Calculations on the cadmium zinc telluride Cd3ZnTe4 (P-43m, No. 215) with r²SCAN yield a conduction band edge slope dE_c/dT at 300 K with fixed lattice parameters of -0.13 meV/K, a zero-point renormalization of the conduction band minimum at fixed lattice parameters of -14 meV and a conduction band edge shift at 300 K (fixed lattice) of -46 meV.
Calculations on Eu2MnSi2O7 (P-421m) with PBEsol+U (remark: without LO-TO splitting) yield a top zone-centre optical mode of 987 cm⁻¹.
With r²SCAN, we obtain for Cs4KLiGa2F12 (R-3m) a square root of the c-axis mean-square displacement (MSD) of Ga at 298 K of 0.096 Å, a root-mean-square displacement of gallium perpendicular to the c axis at 298 K of 0.102 Å, a square root of the c-axis mean-square displacement (MSD) of F at 298 K of 0.141 Å and a root-mean-square displacement of fluorine perpendicular to the c axis at 298 K of 0.142 Å.
With r²SCAN+U, we obtain for BaNi(PO4)2 (P-3) a vibrational Helmholtz free energy at 50 K of 89 meV per atom, a vibrational Helmholtz free energy at 100 K of 88 meV per atom, a vibrational Helmholtz free energy at 200 K of 80 meV per atom, a vibrational Helmholtz free energy at 298 K of 66 meV per atom, a vibrational Helmholtz free energy at 600 K of -8 meV per atom and a vibrational Helmholtz free energy at 1000 K of -158 meV per atom.
Calculations on weissbergite (thallium antimony disulfide) (P-1, No. 2) with r²SCAN+rVV10 and r²SCAN yield a Fröhlich coupling constant α for holes of 1.51, a polaron binding energy for holes of 32 meV, a hole-polaron mass m_pol of 0.66 m₀ and an average LO phonon energy of 21 meV.
Calculations on the lanthanum bismuth oxide La3BiO3 (C2/m, No. 12) with r²SCAN (remark: without LO-TO splitting) yield a top zone-centre optical mode of 458 cm⁻¹.
Calculations on the gold chromium selenide AuCrSe4 (P2/m, No. 10) with r²SCAN yield a nearest-neighbour Se–Se distance of 2.42 Å, a minimum Au–Se interatomic distance of 2.50 Å and a minimum Cr–Se interatomic distance of 2.54 Å.
Calculations on the neodymium chromium germanide NdCrGe3 (P6_3/mmc, No. 194) with r²SCAN yield a single-axis rms displacement u_rms (Nd, 0 K) of 0.038 Å, a single-axis rms displacement u_rms (Cr, 0 K) of 0.044 Å and a single-axis rms displacement u_rms (Ge, 0 K) of 0.041 Å.
With r²SCAN, we obtain for full-Heusler TiRu2Ge a mean phonon frequency of 209 cm⁻¹, a Debye temperature from the mean phonon frequency of 401 K, a width of the widest forbidden frequency range between phonon bands of 0 cm⁻¹, a vibrational zero-point energy of 38.9 meV per atom and an isochoric specific heat capacity (298 K) of 0.283 J/g·K. In the lab, it shows a Debye temperature of 487 K (polycrystal, calorimetric, low-temperature heat capacity).
Calculations on Rb2PdTe2 (Immm) with r²SCAN+rVV10 yield a rubidium phonon band centre of 71 cm⁻¹, a palladium phonon band centre of 131 cm⁻¹ and a tellurium phonon band centre of 99 cm⁻¹.
With r²SCAN, we obtain for the silver copper chromium selenide AgCuCr4Se8 (F-43m, No. 216) (at 300 K) (remark: metallic, and in good metals electrons carry most of the heat; the lattice part leaves out scattering by electrons, so may be too high) a κph of 5.4 W m-1 K-1, a lattice thermal conductivity without isotope scattering of 5.5 W m-1 K-1, a lattice thermal conductivity including grain-boundary scattering (100 nm grains) of 2.9 W m-1 K-1, a lattice component of thermal diffusivity of 2.9 mm²/s, an isochoric heat capacity per unit volume of 1.88 MJ/(m³ K) and a specific-heat-weighted anharmonic phonon linewidth in percent of frequency of 0.85.
Calculations on Tb2CuGe4O12 (P-1) (at 600 K) with r²SCAN yield a κph ∥ a of 2.0 W m-1 K-1, a lattice thermal conductivity along [010] of 2.2 W m-1 K-1 and a c-axis phonon thermal conductivity kph of 2.0 W m-1 K-1.